| Compound | Space group | Case | observed | Theory | Remark | Result |
|---|---|---|---|---|---|---|
| rock salt zirconium monoboride | Fm-3m, no. 225 | - | - | PET-OMat-S (machine-learned potential) | - | Voigt–Reuss–Hill shear modulus 54.50 GPa; aggregate Young's modulus Y (VRH) 146.9 GPa; elastic constant C11 345.7 GPa; elastic constant C12 68.63 GPa; elastic constant C44 25.72 GPa; Voigt-Reuss-Hill Poisson ratio ν_VRH 0.348 |
| Hf3ZrO8 | C222, no. 21 | - | - | GGA-PBE | - | Voigt–Reuss–Hill shear modulus 46.97 GPa; aggregate Young's modulus Y (VRH) 129.7 GPa; Voigt-Reuss-Hill Poisson ratio ν_VRH 0.381; polycrystalline longitudinal elastic wave velocity vl 5.775 km s⁻¹; vt (polycrystal) 2.532 km s⁻¹ |
| TlCl (thallium chloride) | Fm-3m, no. 225 | - | TlCl (Pm-3m): bulk modulus 23.5 GPa | PET-OMAD-S (machine-learned potential) | - | bulk modulus 23 GPa |
| NaSb2NbO6 | P4mm | - | - | DFT-LDA | doubtful: the gap is so narrow that the bands may be inverted | average electron effective mass 0.52 m_0 |
| SnZrSSe3 | P3m1, no. 156 | (0001) in-plane biaxial strain of -2.4% | - | HSE06@PBE | - | calculated Eg 1.10 eV |
| BaSnO3 | Cmmm | on the lattice of PbSnO3 | unstrained BaSnO3 (cubic perovskite, Pm-3m): smallest direct gap 3.1 eV (single crystal, optical transmission) | GGA-PBE | - | calculated direct gap Eg,dir 1.081 eV |
| PbCdSeTe | R3m | - | - | vdW-DF | - | average volume per atom 31.6 Å3/atom |
| NiK2Te2O6 | R-3m, no. 166 | - | - | PBE+U | - | average volume per atom 17.1 Å3/atom |
| IrHf2TaO8 | Cmm2 | - | - | TPSS | doubtful: it includes the strain energy of another functional's geometry | formation energy -2.66 eV/atom |
| LaCa2CP | P4mm, no. 99 | (001) in-plane biaxial strain of -0.75% | - | rev-vdW-DF2 | - | density of states N(E) averaged over approximately EF ± 0.2 eV 0.075 states/eV per atom |
| CdCl2-type cobalt chloride | - | - | density 3.367 g/cm³ (C19), a = 3.544 Å (CdCl2 type) | rev-vdW-DF2 | - | mass per unit volume 3.595 g cm⁻³; average nearest-neighbor distance 2.415 Å; a 3.479 Å; c lattice constant 17.16 Å; average of the 6 shortest interatomic distances from the Co site 2.415 Å |
| LiTlOS | P4/nmm, no. 129 | - | - | HSE | - | calculated Eg 0.00 eV |
| Pb4SSeTe2 | Pmm2, no. 25 | (010) in-plane biaxial strain of -1.6% | - | GFN1-xTB (tight binding) | - | average volume per atom 26.5 Å3/atom |
| ZnCdSSe | P3m1, no. 156 | under uniaxial strain of -2.4% in the [0001] direction | Cd0.5Zn0.5S0.5Se0.5 (wurtzite, P63mc): band gap 2.43 eV (film, 300 K, optical transmission) | GW (G0W0@PBE) | - | calculated Eg 1.67 eV |
| cubic diamond (carbon) | - | (111) in-plane biaxial strain of -0.5% | C (Fd-3m): smallest direct gap 7.06 eV (extrapolated to 0 K, by spectroscopic ellipsometry, on type IIa diamond, or 7.14 eV by another analysis of the spectra) | GW (G0W0@PBE) | - | calculated direct gap Eg,dir 7.348 eV |
| PtPdNi2Ge4 | Pm | -1% uniaxial strain along [001] | - | r²SCAN | - | density of states N(E) averaged over approximately EF ± 0.2 eV 0.277 states/eV per atom |
| SnGe3Se4 | Pm | -1.2% uniaxial strain along [010] | - | rev-vdW-DF2 | - | a 4.466 Å; cell parameter along the b axis 3.916 Å; c lattice constant 11.20 Å; mass per unit volume 5.533 g cm⁻³; average nearest-neighbor distance 2.614 Å; shortest center-to-vertex distance in the Ge coordination polyhedron 2.567 Å |
| VMnAs2Br2 | Pm, no. 6 | - | - | GGA-PBEsol | - | average volume per atom 20.1 Å3/atom |
| MgZnO2 | R-3m | - | - | r²SCAN | - | lowest ω_opt(Γ) (< 0 if imaginary) 112.5 cm^-1; mean clamped-ion dielectric constant 3.760; mean long-wavelength refractive index 1.939; optical anisotropy Δn (ne − no) -0.030 |
| Cr5Ti3Li4O16 | Cm, no. 8 | - | - | PBE+U | - | average volume per atom 10.3 Å3/atom |
| InSbSeTe2 | - | sheet | - | HSE | - | calculated direct gap Eg,dir 1.280 eV |
| InSc2N3 | I4/mmm, no. 139 | -2.25% strain along the [001] axis, no transverse cell relaxation | - | GW (G0W0@PBE) | - | calculated Eg 1.46 eV |
| MoNbV2O8 | Cmmm, no. 65 | - | - | GGA-PBE | - | formation energy -2.32 eV/atom |
| Zn2SSe | P63mc, no. 186 | (0001) biaxial strain, ε∥ = +3%, ε⊥ = 0 | - | GGA-PBE | - | E_strained − E_unstrained 16.48 meV per atom; average in-plane normal stress (+ tensile, − compressive) 3.932 GPa |